First-principles data

Within r²SCAN, NaAlPb2O6 in R3 (on the lattice of NaFePb2O6) is found to have a mean distance to the nearest neighbour of 2.030 Å and a mean distance from the Al site to its 6 nearest neighbours of 1.957 Å.
AuSbSe$_2$ in R$\bar{3}$m (lattice parameters set to AuIrSe$_2$ values) was studied in N12, where its density of states within about 0.2 eV of the Fermi level equals 0.094 states/eV per atom.
In the lab, HgS (P3221) shows an electronic permittivity of 7.9 (α, along c) and a refractive index of 2.854 (cinnabar, at 589 nm). cinnabar (HgS) was studied in GGA-PBEsol (remark: doubtful), where its mean electronic relative permittivity equals 9.203, its mean lattice thermal conductivity at 300 K equals 0.725 W/(m K), its lattice thermal conductivity across the c axis at 300 K equals 0.604 W/(m K), its lattice thermal conductivity along the c axis at 300 K equals 0.967 W/(m K), its mean lattice thermal conductivity at 300 K with a single isotope of each element equals 0.727 W/(m K) and its long-wavelength refractive index (mean over directions) equals 3.034.
Within MACE-MPA-0+D3(BJ) (machine-learned potential), Na$_7$LiS$_4$ in Pm is found to have a formation energy of -1.20 eV per atom.
Within MACE-MPA-0 (machine-learned potential), MgCuInTe3 in Cm is found to have a bulk modulus of 42 GPa.
Within r²SCAN, Ti3Ag5 in Amm2 is found to have a formation energy of 0.10 eV per atom.
GaAl$_2$PAs$_2$ in P3m1 (at 1 gigapascals) was studied in GGA-PBEsol, where its lowest optical phonon at the zone centre (negative if imaginary) equals 58.53 cm⁻¹, its mean lattice thermal conductivity at 300 K equals 30.61 W/(m K), its lattice thermal conductivity across the c axis at 300 K equals 34.58 W/(m K), its lattice thermal conductivity along the c axis at 300 K equals 22.68 W/(m K) and its mean lattice thermal conductivity at 300 K with a single isotope of each element equals 30.92 W/(m K).
In experiments on unstrained InTaO4 (P2/c), the highest zone-centre phonon is 829 cm⁻¹ (powder, Raman scattering). Within GGA-PBEsol, wolframite-type InTaO$_4$ (-0.5% (001) biaxial strain) (remark: without LO-TO splitting) is found to have a highest zone-center phonon frequency of 808 cm⁻¹.